First-principles data

formula & space group & case & measured & method & remark & result \\
\hline
orthorhombic TiNb2Co & Imm2, #44 & lattice fixed to that of TiMo2Co & - & DFT (PBEsol) & - & mean Fermi speed 2.527 10⁵ m/s \\
TiNbSe4 & P2/m & - & - & r²SCAN+D3(BJ) & - & V/N 22 Å³ per atom \\
tetragonal Y3Ir2Zn & P4/mmm, #123 & - & - & r²SCAN+D3(BJ)-ATM & - & V/N 21 Å³ per atom \\
A15 Ti3Pd & - & - & - & DFT (r2SCAN) & without LO-TO splitting & ω_max(Γ) 292 cm⁻¹ \\
monoclinic AuBO2 & C2/m, #12 & lattice fixed to that of AgBO2 & - & hybrid DFT (HSE06) & - & calculated minimum vertical band gap 2.495 eV \\
Pt3SiGe & Cmcm & - & - & DFT (r2SCAN) & - & mean bond length at the Si site for 7-fold coordination 2.495 Å \\
monoclinic Rb4RuO4 & C2/m, #12 & under +3.38% shear between [100] and [010] & - & DFT (PBEsol) & - & lowest zone-center optical phonon frequency (negative if imaginary) 72.99 cm⁻¹ \\
SnVS4 & R3m & on the lattice of SnMoS4 & - & HSE06+D3(BJ) & - & DOS within ~0.2 eV of EF 0.129 states/eV per atom; spin polarization ratio near the Fermi energy 35.07 %; largest local spin magnetic moment μ_spin 1.162 Bohr magnetons \\
monoclinic Rb2ZrCl2Br4 & C2/m, #12 & uniaxially strained by +1% along [010] & - & DFT (PBEsol) & without LO-TO splitting & ω_max(Γ) 306 cm⁻¹ \\
trigonal ordered SiSe0.5S1.5 & P-3m1, #164 & - & - & r²SCAN+D3(BJ) & - & heat of formation -0.6 eV atom⁻¹ \\
orthorhombic SrSnSSe & Pmm2, #25 & - & - & AM05 & - & calculated minimum vertical band gap 0.500 eV \\
Zr3N4 & R-3m & -0.8% biaxial strain in the (0001) plane & unstrained Zr3N4 (cubic (c-Zr3N4), I-43d): band gap = 1.6 eV & GW (G0W0 from HSE06) & - & calculated band-gap energy 1.6 eV \\
tetragonal MgNbNi2 & P4/mmm, #123 & - & - & hybrid DFT (HSE06) & without LO-TO splitting & ω_max(Γ) 288 cm⁻¹ \\
monoclinic InNiO2 & C2/m, #12 & - & - & hybrid DFT (HSE06) & - & largest local spin magnetic moment μ_spin 0.970 Bohr magnetons \\
rhombohedral W2Nb5 & R-3m, #166 & lattice fixed to that of Ta2Nb5 & - & DFT (r2SCAN) & - & DOS within ~0.2 eV of EF 1.136 states/eV per atom \\
NiS2 & P-3m1 & - & NiS2 (Pa-3): highest zone-centre phonon = 490 cm⁻¹ (Raman) & DFT-LDA & doubtful: it relaxed to a cell whose proportions differ from the given one's by over 8%; without LO-TO splitting & ω_max(Γ) 354 cm⁻¹ \\